Simulation summary

| compound | space group | case | functional | remark | result | expt. |
|---|---|---|---|---|---|---|
| Ag4Si | I-42m | - | PET-OMat-S (machine-learned potential) | - | elastic constant C44 41.91 GPa; Poisson's ratio (Voigt–Reuss–Hill average) 0.364 | - |
| MgIn2Se4 | Fd-3m | - | PBEsol | without LO-TO splitting | top zone-centre optical mode 255 cm^-1 | - |
| Ba4CuAu | P2/m | - | HSE06 | - | computed energy band gap 0.00 eV | - |
| NbPd2 | Immm | -3% equibiaxial strain in (100), other strain components zero | PBEsol | - | lowest q = 0 optical phonon frequency ν_opt (minus sign if imaginary) 157.2 cm^-1 | - |
| CdMg3S3Se | R3m | - | HSE06 | - | computed energy band gap 3.25 eV | - |
| V2MoRe | F-43m | - | MACE-MPA-0 (machine-learned potential) | - | lowest q = 0 optical phonon frequency ν_opt (minus sign if imaginary) 199.3 cm^-1 | - |
| KSrP | F-43m | - | HSE06 | doubtful | directionally averaged hole effective mass (harmonic mean) 1.356 m₀ | - |
| SrCo2As2 | I4/mmm | - | HSE06 | doubtful: it relaxed to a cell whose proportions differ from the given one's by over 8% | E_form -0.52 eV per atom | - |
| Cu3In2FeS6 | C2 | - | PET-OMat-S (machine-learned potential) | not the ground state | polycrystalline transverse sound velocity 2.339 km s⁻¹; Debye temperature from elastic constants 285.6 K | - |
| Gd2MnCo2 | Immm | - | MACE-MPA-0 (machine-learned potential) | without LO-TO splitting | top zone-centre optical mode 202 cm^-1 | - |
| MgV2O6 | C2/m | (001) biaxial strain, ε = -1.6% | PBEsol | doubtful: this method may have relaxed the cell to another structure than the given one | cell volume per atom 12.9 Å^3/atom | unstrained MgV2O6 (C2/m): volume 11.28 Å³/atom (diffraction) |
| Li2BaSnTe2Se2 | Fmm2 | on the lattice of Li2SrSnTe2Se2 | r2SCAN | - | lowest q = 0 optical phonon frequency ν_opt (minus sign if imaginary) 51.92 cm^-1; average ε∞ 6.176; static refractive index n(0) averaged over directions 2.485 | - |
| Sc2TaNbGe2 | P-4m2 | - | r2SCAN | without LO-TO splitting | top zone-centre optical mode 250 cm^-1 | - |
| TaMoCN | Pmm2 | - | LDA | - | DOS within ~0.2 eV of EF 0.115 states/eV per atom | - |
| Sr2Rh | Fm-3m | - | HSE06 | - | computed energy band gap 0.00 eV | - |
| In5Al3N8 | Cm | - | r2SCAN | - | E_form -0.59 eV per atom | - |
| Cd4SSe2Te | P4mm | - | PET-MAD-S 1.6 (machine-learned potential) | - | elastic constant C44 23.15 GPa; Poisson's ratio (Voigt–Reuss–Hill average) 0.310; speed of sound (longitudinal, polycrystalline) 3.578 km s⁻¹; polycrystalline transverse sound velocity 1.878 km s⁻¹; Debye temperature from elastic constants 216.9 K | - |
| Cs2RbInF6 | R-3 | - | HSE06 | doubtful | directionally averaged hole effective mass (harmonic mean) 2.153 m₀ | - |
| Co4NiPtGa6 | I4/mmm | at 15 GPa | PBEsol | - | DOS within ~0.4 eV of EF 0.392 states/eV per atom | - |
| Sn4Se3Te | Cmmm | - | r2SCAN | - | cell volume per atom 28.4 Å^3/atom | - |
| TiNbSiC | P-3m1 | - | PET-OMat-S (machine-learned potential) | without LO-TO splitting | top zone-centre optical mode 623 cm^-1 | - |
| TaPt2 | Immm | - | PET-MAD-S 1.6 (machine-learned potential) | - | bulk elastic modulus 219 GPa | - |
| NiAu3 | P4/mmm | (001) biaxial strain, ε = -3% | HSE06 | - | DOS within ~0.2 eV of EF 0.362 states/eV per atom; average vF 7.210 10⁵ m/s; E(ε) − E(0) 5.141 meV per atom; average of the two in-plane principal stresses (tension taken as positive) -1.997 GPa | - |
| HfPt5Al4 | P4/mmm | - | HSE06 | - | DOS within ~0.2 eV of EF 0.318 states/eV per atom | - |
| half-Heusler DyPtBi | - | - | PBEsol | - | unit-cell edge length a 6.664 Å; crystallographic density Dx 12.72 g cm⁻³; average nearest-neighbor distance ⟨dNN⟩ 2.886 Å; mean separation ⟨d⟩ between bismuth and its 4 closest neighbors 2.886 Å | a = 6.644 Å (single crystal) |
| V3B4 | Immm | in the unit cell of Mo3B4 | SevenNet-l3i5 (machine-learned potential) | without LO-TO splitting | top zone-centre optical mode 765 cm^-1 | - |
| NaBiHf2O6 | Imm2 | - | r2SCAN | - | computed direct gap Eg,dir 3.812 eV | - |
| Mg2GaGe | C2 | - | r2SCAN | - | DOS within ~0.4 eV of EF 0.179 states/eV per atom; frequency of the highest optical mode at Γ in the computed cell 289.2 cm^-1 | - |
| RbScGeBr2Cl4 | C2 | - | r2SCAN | - | frequency of the highest optical mode at Γ in the computed cell 302.0 cm^-1; energy of mixing ΔE_mix (reference states: RbScGeCl6 and RbScGeBr6, both in space group P312) -2.560 meV per atom | - |
| MoSTe | R3m | (0001) biaxial strain, ε = -1% | rev-vdW-DF2 | - | cell volume per atom 20.9 Å^3/atom | - |
| Ga2Si2O7 | C2/m | in the unit cell of Al2Si2O7 | PBEsol | without LO-TO splitting | top zone-centre optical mode 1231 cm^-1 | - |
| MoZn3 | Pmm2 | - | PBEsol | - | lowest q = 0 optical phonon frequency ν_opt (minus sign if imaginary) 71.60 cm^-1 | - |